Simulation summary

Hg3S2Se (#156)
functional: DFT (r2SCAN)
remark: doubtful
formation energy: -0.20 eV atom⁻¹

NiFe intermetallic (#166), ε_biax = +1% in the (0001) plane
functional: PET-OMat-S (machine-learned potential)
volume: 11.4 Å3/atom
measured: unstrained NiFe (P4/mmm): volume 11.49 Å³/atom (diffraction)

A15 V3Ir (#223)
functional: LAK
formation energy: -0.62 eV atom⁻¹

monoclinic hafnium(IV) oxide (#14), +2.4% biaxial (001) strain at constant perpendicular cell length
functional: r²SCAN+rVV10
CBM effective mass: 1.51 mₑ

Ni3Sn2Sb2 (C2/m), -3% uniaxial strain along [001]
functional: DFT (r2SCAN)
average DOS within approximately ±0.2 eV of the Fermi level: 0.394 states/eV per atom
elastic strain energy: 6.158 meV per atom
uniaxial tensile stress (negative in compression): -3.768 GPa

TiNbCu4 intermetallic (#216)
functional: MACE-MPA-0 (machine-learned potential)
remark: without LO-TO splitting
maximum zone-center phonon frequency (no LO-TO splitting): 297 1/cm

W2Re intermetallic (#69)
functional: DFT (PBEsol)
ρ: 19.96 g/cm³
average nearest-neighbor distance: 2.700 Å
unit cell dimension a: 3.130 Å
unit cell dimension b: 4.435 Å
c: 13.27 Å
⟨dNN⟩ (Re site, 8-fold coordination): 2.707 Å

HfSeS (#164)
functional: PBE0@PBE
computed direct band gap: 2.555 eV

hafnium zirconium vanadium oxide HfZrVO6 (#156)
functional: r²SCAN+rVV10
computed VBM–CBM gap: 0.00 eV

zirconium tungsten molybdenum nitride Zr2WMo3N6 (#156), ε_biax = -1% in the (11-20) plane
functional: DFT (PBEsol)
volume: 10.4 Å3/atom

Pt2SSe2Te (Pm)
functional: LAK
remark: doubtful: it includes the strain energy of another functional's geometry
formation energy: -0.34 eV atom⁻¹

iridium silicide Ir2Si (#194), under 20 GPa
functional: DFT (PBEsol)
volume: 12.8 Å3/atom

tin silicide SnSi9 (#119), +0.5% uniaxial strain parallel to [001]
functional: PBE0
computed VBM–CBM gap: 1.52 eV

Ga2PAs (#8), +1.6% uniaxial strain parallel to [001]
functional: GFN1-xTB (tight binding)
volume: 23.3 Å3/atom

La2AlRuSe6 (P4/mmm)
functional: DFT (PBEsol)
remark: doubtful
largest on-site spin moment: 0.985 Bohr magnetons

InGaAl2N4 (P3m1), +1% biaxial strain in the (0001) plane
functional: DFT (r2SCAN)
computed VBM–CBM gap: 1.58 eV

W2Se3Te (Pmm2)
functional: PBE+D3(BJ)
remark: doubtful
CBM effective mass: 0.62 mₑ

aluminum gallium nitride Al3GaN4 (#156)
functional: DFT (PBE)
unit cell dimension a: 3.150 Å
c: 20.32 Å
ρ: 3.931 g/cm³
average nearest-neighbor distance: 1.914 Å
minimum distance from N to its nearest neighbors: 1.909 Å
first-shell N bond distance (max.): 1.988 Å

YAlN2 (P-3m1)
functional: hybrid DFT (HSE06)
remark: doubtful: the step to a band edge, which was taken from another method's bands, may not hold here
computed VBM–CBM gap: 0.97 eV

Ru2CoNi intermetallic (#25)
functional: DFT (PBEsol)
formation energy: 0.12 eV atom⁻¹

cobalt nickel silicide CoNi3Si4 (#146), ε_biax = +1% in the (0001) plane
functional: MACE-MPA-0 (machine-learned potential)
elastic strain energy: 2.066 meV per atom
mean in-plane stress (negative in compression): 2.936 GPa

LaCu3Pt2 intermetallic (#191), +0.8% uniaxial strain parallel to [1-100]
functional: vdW-DF2
computed VBM–CBM gap: 0.00 eV

hafnium tungsten nitride HfWN2 (#187)
functional: PW91
average DOS within approximately ±0.2 eV of the Fermi level: 0.329 states/eV per atom
mean magnitude of the group velocity on the Fermi surface: 2.802 10⁵ m/s

GeSi13 (R3m)
functional: GFN1-xTB (tight binding)
computed VBM–CBM gap: 0.37 eV

Ga3Al2P4As (#8), +3% uniaxial strain parallel to [001]
functional: GFN1-xTB (tight binding)
volume: 22.6 Å3/atom

molybdenum platinum nickel silicide MoPt2Ni2Si4 (#156)
functional: DFT (PBE)
ρ: 8.653 g/cm³
average nearest-neighbor distance: 2.389 Å
unit cell dimension a: 3.974 Å
c: 10.05 Å
⟨dNN⟩ (Mo site, 8-fold coordination): 2.572 Å

zeta-diniobium pentoxide
functional: DFT (PBEsol)
CBM effective mass: 1.20 mₑ
measured: Nb2O5 (phase not stated): electron mass 3 m_e (density-of-states)

tantalum gallium phosphide TaGaP (#189)
functional: DFT (PBEsol)
average DOS within approximately ±0.2 eV of the Fermi level: 0.458 states/eV per atom

barium hafnium oxide Ba2HfO4 (#139)
functional: PW91
computed direct band gap: 3.657 eV

titanium molybdenum niobium sulfide TiMo2NbS8 (#156), -1% uniaxial strain parallel to [1-100]
functional: PBE+D3(BJ)
volume: 17.7 Å3/atom

hafnium cobalt nickel silicide HfCoNiSi2 (#119)
functional: PET-OMat-S (machine-learned potential)
Hill-averaged shear modulus GH: 81.41 GPa
Young's modulus (Voigt–Reuss–Hill average): 212.0 GPa
single-crystal elastic constant C11: 252.9 GPa
single-crystal elastic constant C12: 124.1 GPa
single-crystal elastic constant C13: 145.8 GPa
single-crystal elastic constant C33: 276.1 GPa

yttrium scandium indium nitride Y2ScInN4 (#8)
functional: DFT (PBE)
unit cell dimension a: 11.15 Å
unit cell dimension b: 3.380 Å
c: 5.839 Å
ρ: 6.020 g/cm³
average nearest-neighbor distance: 2.321 Å
conventional-cell β: 99.24 degrees